LiIrSn2O6 in R3 by PBEsol -> atomic volume 11 Å^3/atom
Ag5Li3 in P4/mmm by PBEsol -> atomic volume 17 Å^3/atom
Cd2LaNi in Cmcm by BEEF-vdW -> atomic volume 23 Å^3/atom
Sc3MoHf3N8 in R-3m by PBEsol -> atomic volume 12 Å^3/atom
Ta2W3 in R-3m, uniaxial [0001] strain of -1.5% by vdW-DF-cx -> atomic volume 16 Å^3/atom
Ta3NbRu3Co in Amm2 by r2SCAN -> atomic volume 15 Å^3/atom
BaAs2O6 in C2/c, +1.5% uniaxial strain along [001] by SevenNet-0+D3(BJ) (machine-learned potential) -> atomic volume 14 Å^3/atom
SnGe2C3Si2 in P1, ε_biax = +2.4% in the (001) plane by PBEsol -> atomic volume 15 Å^3/atom
Ba2Pt4GeSb3 in P-4m2 by MACE-MPA-0 (machine-learned potential) -> atomic volume 24 Å^3/atom
Ba2Zr2N5 in P4/mmm by SevenNet-0 (machine-learned potential) -> atomic volume 18 Å^3/atom
IrS2 in R-3m by r2SCAN+D3(BJ) -> atomic volume 19 Å^3/atom; vs experimental value: IrS2 (Pnma): volume = 16.54 Å³/atom (diffraction)
IrCo3Ni2 in Amm2 by SevenNet-0 (machine-learned potential) -> atomic volume 12 Å^3/atom
ZnPb4S2Se3 in I-4m2 by r2SCAN -> atomic volume 34 Å^3/atom
InGaPAs in Cm, +3% uniaxial strain along [001] by PBEsol -> atomic volume 24 Å^3/atom
SrHg4Ge3 in P4/mmm by MACE-MPA-0 (machine-learned potential) -> atomic volume 26 Å^3/atom
ZnAl2GeO6 in R3 by LDA -> atomic volume 9 Å^3/atom
Ga7AlN4P4 in P3m1 by r2SCAN -> atomic volume 16 Å^3/atom
GeF4 in I-43m, at 2 GPa by CHGNet 0.3.0+D3(BJ) (machine-learned potential) -> atomic volume 14 Å^3/atom; vs experimental value: GeF4 (I-43m) at ambient pressure: volume = 16.50 Å³/atom (diffraction)
Ba6ScPbO2 in I4/mmm by r2SCAN -> atomic volume 34 Å^3/atom
Pd6AlSb in Amm2 by r2SCAN -> atomic volume 15 Å^3/atom
Ge4STe3 in R3m, +1% biaxial strain in the (0001) plane by OFR2 -> atomic volume 26 Å^3/atom
CsLaPbF6 in P321, P3 order with 40% unlike pairs by HSE06 -> atomic volume 18 Å^3/atom
Ti3MoC3N in R3m by GFN1-xTB (tight binding) -> atomic volume 10 Å^3/atom
Rh4Sb4SeS3 in R3, ε_biax = +1.5% in the (0001) plane by PBEsol -> atomic volume 19 Å^3/atom
ordered Sn0.5Ge0.5Pb2 in Cm by PET-OMAD-S (machine-learned potential) -> atomic volume 37 Å^3/atom
Ni8B3C in P422, ε_biax = +2.4% in the (110) plane by HSE06 -> atomic volume 9 Å^3/atom
Ba2NiN2 in I4/mmm by PBEsol -> atomic volume 21 Å^3/atom
As2O2Te in I4/mmm by HSE12 -> atomic volume 15 Å^3/atom
PrVOSe2 in C2/m, ε_biax = -1.5% in the (001) plane by PET-OMat-S (machine-learned potential) -> atomic volume 19 Å^3/atom
PbCdSn2Te4 in P2/m by r2SCAN -> atomic volume 32 Å^3/atom
Au6Al in R-3, at 10 GPa by EAM (force field) -> atomic volume 16 Å^3/atom
Zr4HfSiN2 in P-6m2 by SevenNet-0 (machine-learned potential) -> atomic volume 17 Å^3/atom